Calculated properties

BLYP run on CaIn2O4 (Cmcm) finished: calculated band gap = 1.33 eV; vs observed: CaIn2O4 (orthorhombic, Pnma): band gap = 3.88 eV (powder, diffuse reflectance)
HISS run on PbHf₃ (Pm3̄m) finished: density of states within about 0.2 eV of the Fermi level = 0.575 states/eV per atom, mean Fermi velocity = 4.027 10⁵ m/s
MACE-MPA-0 (machine-learned potential) run on ordered SrS₀.₂Se₀.₈ (I4/mmm) finished: volume = 30.6 Å³ per atom
hybrid DFT (HSE06) run on CdAg₂GeTe₄ (I4̄2m), fixed Ag₂CdSiTe₄ cell finished: calculated smallest direct gap = 0.575 eV
PET-OMAD-S (machine-learned potential) run on ZnMg₆O₇ (I4/mmm), biaxial ε_∥ = +2.4%, (110) plane finished: energy relative to the unstrained cell = 9.607 meV/atom, mean in-plane stress, positive in tension = 6.347 GPa
SOGGA run on CdZn2S2Se (I-4m2) finished: formation energy = -0.65 eV per atom
r2SCAN+SOC run on Al₅CuRh₄ (P6̄m2) finished: formation energy = -0.68 eV per atom
hybrid DFT (HSE06) run on Cr₃Ti (Immm) (remark: without LO-TO splitting) finished: highest zone-center phonon = 365 cm⁻¹
HSE06+D3 run on ZrP2O6F2 (P-3m1) finished: lowest optical phonon at the zone centre (negative if imaginary) = 51.10 cm⁻¹
DFT (PBEsol) run on Mg8In (I4/mmm) finished: lowest optical phonon at the zone centre (negative if imaginary) = 93.12 cm⁻¹
MACE-MPA-0 (machine-learned potential) run on Ga₂Pd₃Ba (P6/mmm) finished: volume = 19.9 Å³ per atom
DFT (PBEsol) run on Cu₂RuTi (P4/mmm) (remark: without LO-TO splitting) finished: highest zone-center phonon = 265 cm⁻¹
WC run on Al₂InNP₂ (I4̄m2), -4.5% strain along [001], no Poisson relaxation finished: calculated smallest direct gap = 0.652 eV
DFT (PBEsol) run on PtMnO₃ (R3̄) finished: magnetic moment = 0.00 μB per atom
DFT (PBEsol) run on SnTiSr₄O₈ (C2/m) finished: calculated band gap = 3.28 eV
DD-RSH-CAM run on SiSe₂ (I4̄2d), P = 1.5 GPa finished: calculated smallest direct gap = 3.514 eV
DFT (PBEsol) run on ordered Sn₁.₅Si₁.₅C (P3m1) finished: density of states within about 0.2 eV of the Fermi level = 0.322 states/eV per atom
DFT (r2SCAN) run on PdNb₂Zr₂ (I4/mmm) finished: lattice constant a = 3.364 Å, lattice constant c = 16.84 Å, density = 8.271 g/cm³, mean distance to the nearest neighbour = 2.873 Å
WC run on AuCuRuV (Pmmm) finished: density of states within about 0.2 eV of the Fermi level = 0.583 states/eV per atom, spin polarisation near the Fermi level = 62.70 %, largest spin moment on one atom = 1.168 μB
hybrid DFT (HSE06) run on YPtP2 (I-4m2) finished: density of states within about 0.2 eV of the Fermi level = 0.242 states/eV per atom, mean Fermi velocity = 8.308 10⁵ m/s, shear modulus (Hill average) = 71.08 GPa, Young's modulus (Hill average) = 181.3 GPa, elastic constant C11 = 192.1 GPa, elastic constant C12 = 86.47 GPa
DFT (PBEsol) run on Nb₂PbO₆ (C2/m) finished: calculated smallest direct gap = 2.718 eV
revTPSS run on InCu₄Ca (F4̄3m) (remark: doubtful: it includes the strain energy of another functional's geometry) finished: formation energy = -0.15 eV per atom
MACE-MPA-0 (machine-learned potential) run on TiRu7 (Fm-3m) finished: bulk modulus = 276 GPa
r2SCAN+SOC run on Nb2IrPt5 (I4/mmm), -1% uniaxial strain along [100] finished: volume = 15.5 Å³ per atom
DFT (r2SCAN) run on Sr₂GeS₄ (P2₁/m) (remark: without LO-TO splitting) finished: highest zone-center phonon = 415 cm⁻¹
MACE-MPA-0+D3(BJ) (machine-learned potential) run on Si2Se3O (C2) finished: volume = 22.9 Å³ per atom
DFT (PBEsol) run on Sn₈AgIn (C222), fixed AgAuSn₈ cell (remark: without LO-TO splitting) finished: highest zone-center phonon = 163 cm⁻¹
hybrid DFT (HSE06) run on Ba2CuNiO4 (C2/m), -3% biaxial strain in the (001) plane finished: calculated band gap = 2.87 eV
PBEsol+D3 run on ordered CsCuTe₀.₇₅Se₀.₂₅ (Cm) finished: volume = 37.8 Å³ per atom
LAK run on GaCd₂AgSe₄ (I4̄2m) (remark: doubtful: it includes the strain energy of another functional's geometry) finished: formation energy = -0.70 eV per atom
r2SCAN+D3(BJ)-ATM run on VCuMgO₄ (Cmcm) finished: formation energy = -2.29 eV per atom
r2SCAN+D3(BJ) run on ordered MgAl₀.₅In₁.₅Se₄ (R3̄m) (remark: doubtful: it includes the strain energy of another functional's geometry) finished: energy of mixing from MgAl2Se4 and MgIn2Se4 in the Fd-3m structure = 10.72 meV/atom